{"formula": "Zr3N2Te2I2", "sg": "C2/m", "xc": "r²SCAN+rVV10", "formation enthalpy [eV per atom]": -1.39}
{"formula": "3R-ZrCl2", "sg": "R3m, no. 160", "xc": "HSE06+D3", "formation enthalpy [eV per atom]": -1.94, "experiment": "ZrCl2 (phase not stated): formation enthalpy -120 kcal/mol (single crystal, 298.15 K)"}
{"formula": "Li2PdAg2", "sg": "R-3m, no. 166", "xc": "r2SCAN", "formation enthalpy [eV per atom]": -0.21}
{"formula": "NaZn2As2H", "sg": "P3m1, no. 156", "xc": "r2SCAN", "formation enthalpy [eV per atom]": -0.34}
{"formula": "Li5SbS4", "sg": "Cmc21, no. 36", "xc": "HSE06", "formation enthalpy [eV per atom]": -1.12}
{"formula": "In3AlSe5S", "sg": "Pm", "xc": "r²SCAN+rVV10", "formation enthalpy [eV per atom]": -0.76}
{"formula": "TlUVO6", "sg": "P21/c, no. 14", "xc": "r2SCAN", "formation enthalpy [eV per atom]": -2.62}
{"formula": "kawazulite (Bi2Te2Se)", "xc": "r²SCAN+D4", "formation enthalpy [eV per atom]": -0.35, "experiment": "formation enthalpy -102 kJ/mol (at 298 K, by electromotive force measurements)"}
{"formula": "elpasolite K2NaAlF6", "xc": "r²SCAN+rVV10", "formation enthalpy [eV per atom]": -3.52}
{"formula": "SrRh2Si2", "sg": "I4/mmm, no. 139", "xc": "r2SCAN", "formation enthalpy [eV per atom]": -0.98}
{"formula": "vacancy-ordered double perovskite Cs2TiBr6", "xc": "r²SCAN+rVV10", "formation enthalpy [eV per atom]": -1.77, "experiment": "formation enthalpy -1553 kJ/mol, or -1.788 eV/atom"}
{"formula": "Li2UO4", "sg": "Pbam, no. 55", "xc": "r2SCAN", "formation enthalpy [eV per atom]": -2.90, "experiment": "Li2UO4 (α, Pnma): formation enthalpy -463.31 kcal/mol (298 K, solution-reaction calorimetry)"}
{"formula": "K2MgZnP2", "sg": "Ibam, no. 72", "xc": "r²SCAN+rVV10", "formation enthalpy [eV per atom]": -0.67}
{"formula": "PbMgSe2", "sg": "Pmn21, no. 31", "xc": "LDA", "formation enthalpy [eV per atom]": -0.86}
{"formula": "LiAs", "sg": "P212121, no. 19", "xc": "r2SCAN", "formation enthalpy [eV per atom]": -0.56}
{"formula": "HfGe3", "sg": "Cmcm", "xc": "LDA", "formation enthalpy [eV per atom]": -0.36}